## SrSnO3 in Imma, +2% biaxial strain in the (100) plane, other dimensions held
DFT-PBEsol results
onset of strong absorption (10 per μm): 2.765 eV
reflectance at 589 nm: 17.87 %
refractive index at 589 nm: 2.451
extinction coefficient at 589 nm: 0.168
refractive index at 193 nm: 2.386
extinction coefficient at 193 nm: 0.743

## triiron boride in Pnma, orthorhombic
EV93 results
density of states within about 0.4 eV of the Fermi level: 0.776 states/eV per atom
spin polarisation near the Fermi level: -20.13 %
largest spin moment on one atom: 2.293 μB

## rocksalt gallium telluride in Fm-3m, cubic, at 4 GPa
WC results
calculated band gap: 0.00 eV
observed: GaTe (monoclinic layered, C2/m) at ambient pressure: band gap = 1.66 eV (photoluminescence)

## FeCo3Ni3 in P63/m, hexagonal, -1.2% biaxial strain in the (0001) plane
DFT-PBEsol results
calculated band gap: 0.00 eV

## SnTeS4 in P2/m, +3% shear strain between [100] and [010]
DD-PBE0 results
calculated smallest direct gap: 1.612 eV

## YAu2GaAl in P4/nmm, tetragonal, +1.6% biaxial strain in the (001) plane
DFT (r2SCAN) results
volume: 19.7 Å³/atom

## Ba2Pt3CuSn4 in P-4m2, tetragonal, at 1 GPa
DFT (r2SCAN) results
calculated band gap: 0.00 eV

## Na2InBS4 in I-4, tetragonal
DFT-PBEsol results
formation energy: -0.81 eV/atom

## Cd2Ga2Sn3 in P-1, triclinic
BEEF-vdW results
density of states within about 0.2 eV of the Fermi level: 0.393 states/eV per atom

## LaMn2SiN in Cmcm
PBEsol+DMFT results
largest lasting moment of a d shell in the paramagnet: 3.553 μB
largest instantaneous moment of a d shell: 3.762 μB

## Ni6InSb in P4/mmm, tetragonal
PBEsol+DMFT results
largest lasting moment of a d shell in the paramagnet: 0.140 μB
largest instantaneous moment of a d shell: 0.999 μB
mass enhancement of the quasiparticles: 1.665

## HfTi2SiO8 in Pmmn, orthorhombic
GAM results
remark: doubtful: it includes the strain energy of another functional's geometry
formation energy: -2.54 eV/atom

## TiNi5 in Cmmm, orthorhombic
DFT-PBEsol results
volume: 11.0 Å³/atom

## Ta8Co in I4/mmm, tetragonal, -3% biaxial strain in the (001) plane
r²SCAN+rVV10 results
volume: 16.5 Å³/atom

## HfMn2As2 in I4/mmm
hybrid DFT (HSE06) results
calculated band gap: 0.00 eV

## NiRuAl3 in Cmmm, orthorhombic
DFT (r2SCAN) results
density of states within about 0.4 eV of the Fermi level: 0.438 states/eV per atom